Simulation summary

[GGA-PBEsol] spinel LiNbO₄Zn, +1.6% uniaxial strain parallel to [001]: unit-cell parameter a = 6.029 Å, lattice parameter c = 8.481 Å, density = 4.938 g/cm3, average distance from each atom to its closest neighbor = 1.931 Å, distance from niobium to the closest atom in its first coordination shell = 1.869 Å, largest Nb–ligand distance in the first coordination shell = 2.152 Å [measured: unstrained LiNbO4Zn (tetragonally distorted spinel, P4122): a = 6.082 Å]
[GGA-PBE] Cl₂F₄K₂W (P4/mmm): unit-cell parameter a = 4.226 Å, lattice parameter c = 11.08 Å, density = 3.431 g/cm3, average distance from each atom to its closest neighbor = 2.447 Å
[GGA-PBEsol] Al₂C₃Zr₅ (R3̄m), -1% (0001) biaxial strain: unit-cell parameter a = 3.269 Å, lattice parameter c = 51.71 Å, density = 5.687 g/cm3, average distance from each atom to its closest neighbor = 2.414 Å, distance from carbon to the closest atom in its first coordination shell = 2.229 Å, largest C–ligand distance in the first coordination shell = 2.354 Å
[rVV10] I₂Ni (C2/m), -2.4% uniaxial strain parallel to [100]: unit-cell parameter a = 6.725 Å, cell parameter along the b axis = 4.017 Å, lattice parameter c = 6.517 Å, density = 5.897 g/cm3, average distance from each atom to its closest neighbor = 2.731 Å, distance from iodine to the closest atom in its first coordination shell = 2.731 Å [measured: I2Ni (C2/m): a = 6.765, b = 3.919 Å (quoted from Kuindersma, on the paper's own axes); unstrained I2Ni (CdCl2 type, R-3m): density 5.834 g/cm³ (298 K)]
[GGA-PBEsol] ordered InGa₀.₅Al₀.₅O₃ (Cm), +2% (001) biaxial strain: unit-cell parameter a = 12.38 Å, cell parameter along the b axis = 3.189 Å, lattice parameter c = 6.309 Å, density = 5.883 g/cm3, average distance from each atom to its closest neighbor = 1.948 Å, distance from indium to the closest atom in its first coordination shell = 2.007 Å
[PBE+U] RbGaMnO4 (Imm2): unit-cell parameter a = 5.625 Å, cell parameter along the b axis = 8.991 Å, lattice parameter c = 10.20 Å
[GGA-PBEsol] HfZrN2 (P4/nmm), -3.6% biaxial strain in the (110) plane: unit-cell parameter a = 3.162 Å, lattice parameter c = 17.48 Å, density = 11.33 g/cm3, average distance from each atom to its closest neighbor = 2.167 Å, distance from zirconium to the closest atom in its first coordination shell = 2.178 Å, largest Zr–ligand distance in the first coordination shell = 2.293 Å
[GGA-PBEsol] FeMnNi₂ (Cmmm), -1.2% (100) biaxial strain: unit-cell parameter a = 4.978 Å, cell parameter along the b axis = 6.999 Å, lattice parameter c = 2.442 Å, density = 8.907 g/cm3, average distance from each atom to its closest neighbor = 2.442 Å, distance from manganese to the closest atom in its first coordination shell = 2.442 Å
[GGA-PBEsol] ordered Cd₀.₅Hg₀.₅ZrS₃ (R32), -1.6% (0001) biaxial strain: unit-cell parameter a = 6.501 Å, lattice parameter c = 17.89 Å, density = 5.232 g/cm3, average distance from each atom to its closest neighbor = 2.467 Å, distance from cadmium to the closest atom in its first coordination shell = 2.451 Å, largest Cd–ligand distance in the first coordination shell = 2.451 Å
[PBE+D3(BJ)] CdO₂Sn (P4mm): unit-cell parameter a = 3.967 Å, lattice parameter c = 4.327 Å, density = 6.418 g/cm3, average distance from each atom to its closest neighbor = 2.220 Å, distance from oxygen to the closest atom in its first coordination shell = 2.213 Å, largest O–ligand distance in the first coordination shell = 2.243 Å
[PBE+U] BaO₇Sb₂V₂ (R32): unit-cell parameter a = 5.704 Å, lattice parameter c = 25.13 Å
[GGA-PBEsol] α-Ti (P63/mmc): unit-cell parameter a = 2.902 Å, lattice parameter c = 4.585 Å, density = 4.754 g/cm3, average distance from each atom to its closest neighbor = 2.840 Å [measured: a = 2.95, c = 4.71 Å (hcp), density 4.5 g/cm³ (wire)]
[GGA-PBEsol] PtIn2 (Fm-3m): unit-cell parameter a = 6.360 Å, density = 10.97 g/cm3, average distance from each atom to its closest neighbor = 2.754 Å [measured: a = 6.36 Å (CaF2 type), density 10.94 g/cm³ (damiaoite, given as specific gravity)]
[GGA-PBEsol] ordered W₀.₅Mo₀.₅S₂, two-dimensional (2D) nanosheet: unit-cell parameter a = 3.144 Å, cell parameter along the b axis = 5.445 Å, average distance from each atom to its closest neighbor = 2.394 Å, thickness d from the bottommost to the topmost atom = 3.127 Å
[GGA-PBEsol] CoIrMn₂ (C2/m), +1% (001) biaxial strain (remark: not the ground state): unit-cell parameter a = 8.393 Å, cell parameter along the b axis = 2.586 Å, lattice parameter c = 4.286 Å, density = 13.12 g/cm3, average distance from each atom to its closest neighbor = 2.437 Å, distance from manganese to the closest atom in its first coordination shell = 2.376 Å
[PBE+U] KTbCo2F8 (I422): unit-cell parameter a = 5.787 Å, lattice parameter c = 10.53 Å
[GGA-PBE] As₃Ga₄In₃Sb₄ (R3m), +3% uniaxial strain parallel to [0001]: unit-cell parameter a = 4.363 Å, lattice parameter c = 77.58 Å, density = 5.202 g/cm3, average distance from each atom to its closest neighbor = 2.652 Å, distance from gallium to the closest atom in its first coordination shell = 2.529 Å, largest Ga–ligand distance in the first coordination shell = 2.749 Å
[r2SCAN meta-GGA] B20 RuGe (P213), at 4 GPa: unit-cell parameter a = 4.824 Å, density = 10.28 g/cm3, average distance from each atom to its closest neighbor = 2.443 Å, distance from ruthenium to the closest atom in its first coordination shell = 2.443 Å, largest Ru–ligand distance in the first coordination shell = 2.468 Å, volume strain εV = -2.007 % [measured: RuGe (FeSi type, P213) at ambient pressure: a = 4.846 Å (x-ray diffraction)]
[GGA-PBE] Al₂O₆SrTi (Imm2), -3% (010) biaxial strain: unit-cell parameter a = 5.272 Å, cell parameter along the b axis = 7.760 Å, lattice parameter c = 4.995 Å, density = 4.639 g/cm3, average distance from each atom to its closest neighbor = 1.898 Å, distance from strontium to the closest atom in its first coordination shell = 2.249 Å
[GGA-PBEsol] Nb₅Si₃ (I4/mcm), +2% (001) biaxial strain: unit-cell parameter a = 6.676 Å, lattice parameter c = 11.64 Å, density = 7.027 g/cm3, average distance from each atom to its closest neighbor = 2.581 Å, distance from niobium to the closest atom in its first coordination shell = 2.596 Å, largest Nb–ligand distance in the first coordination shell = 3.231 Å [measured: unstrained Nb5Si3 (I4/mcm): density 7.16 g/cm³; unstrained Nb5Si3 (tetragonal, I4/mcm): a = 6.57, c = 11.881 Å]
[GGA-PBE] Al₃Cd₁₀V₂ (Pnnm): unit-cell parameter a = 11.90 Å, cell parameter along the b axis = 17.29 Å, lattice parameter c = 3.010 Å
[GGA-PBEsol] Cd₂S₂SeZn (I4̄m2): unit-cell parameter a = 4.051 Å, lattice parameter c = 17.44 Å, density = 5.028 g/cm3, average distance from each atom to its closest neighbor = 2.456 Å, distance from zinc to the closest atom in its first coordination shell = 2.361 Å, largest Zn–ligand distance in the first coordination shell = 2.361 Å
[DFT-LDA] ordered W₀.₂₅Mo₀.₇₅N (P3̄m1), -2% uniaxial strain parallel to [11̄00]: unit-cell parameter a = 2.778 Å, lattice parameter c = 11.30 Å, density = 11.45 g/cm3, average distance from each atom to its closest neighbor = 2.138 Å, distance from nitrogen to the closest atom in its first coordination shell = 2.133 Å, largest N–ligand distance in the first coordination shell = 2.159 Å
[GGA-PBEsol] OOsSn (Pmn2₁), +1.2% (001) biaxial strain: unit-cell parameter a = 2.929 Å, cell parameter along the b axis = 5.199 Å, lattice parameter c = 6.100 Å, density = 11.62 g/cm3, average distance from each atom to its closest neighbor = 2.129 Å, distance from oxygen to the closest atom in its first coordination shell = 2.073 Å